First-principles data

Calculations on a (100) slab of Ag₂AlGaAs₂I₂ (space group C2) (9.2 Å film) with r2SCAN yield an ionization energy of 5.04 eV.
With PBE, we obtain for a (11-20) slab of NiAs-type CrSb (space group P6₃/mmc) (8.0 Å film) a mean distance to the nearest neighbour of 2.691 Å, a distance between the film's outermost nuclei of 6.281 Å and a shortest distance between two atoms of 2.675 Å.
Calculations on a neutral Sr vacancy in SrHfNi2Sb2 (space group R3m) (24-atom cell) with PBEsol yield a mean outward shift of the defect site's first shell of neighbours of -0.034 Å and a largest shift of a host atom of 0.070 Å.
With PBE+D3(BJ), we obtain for Oᵢ⁰ in W₂S₃Se (space group P3m1) (24-atom cell, from the pure elements) a defect formation energy of 0.74 eV.
Calculations on Pt_Cr in CrVO₃ (space group R32) (1 in 8) with PBE yield a net spin moment of the cell of 2.047 μB and a largest spin moment on one atom of 2.220 μB.
Calculations on the (001) surface of tetragonal LaC2 (space group I4/mmm) (6.6 Å film) with PBE+D3 yield a work function of 3.97 eV.
Calculations on a two-dimensional structure of WMoSTe₃ (space group Cm) (3 layers) with PBE+D3(BJ) yield a cleavage energy of 0.61 J/m2.
Calculations on a (0001) slab of layered hexagonal AlN (space group P6₃/mmc) (18.8 Å film) with PBE yield a mean distance to the nearest neighbour of 1.915 Å, a distance between the film's outermost nuclei of 16.87 Å and a shortest distance between two atoms of 1.914 Å.
Calculations on a (10-10) slab of wurtzite GaN (5.5 Å film) with PBEsol yield an electron affinity of 3.87 eV. In experiments on the (10-10) surface of GaN (P63mc), the electron affinity is 4.06 eV ((10-10) face, scanning tunnelling spectroscopy in vacuum).
With PBEsol, we obtain for Siᵢ⁰ in GeSi₃O₈ (space group C2) (24-atom cell) a calculated widest gap near the Fermi level of 2.491 eV and a calculated gap between filled and empty levels of 2.491 eV.
With PBE, we obtain for Te_Se (3-fold site) in lacunar spinel GaNb₄Se₈ (3.12% Te) (remark: doubtful: the cells may differ in a second way, such as a distortion that only some of them made, so their differences needn't come from the stated change) a density of states within about 0.4 eV of the Fermi level of 0.462 states/eV per atom.
With HSE06@PBE, we obtain for a (100) slab of o-HfO₂ (space group Pca2₁) (5.2 Å film) an electron affinity of 2.74 eV. Measurements on HfO2 (phase not stated) find an electron affinity of 2.7 eV.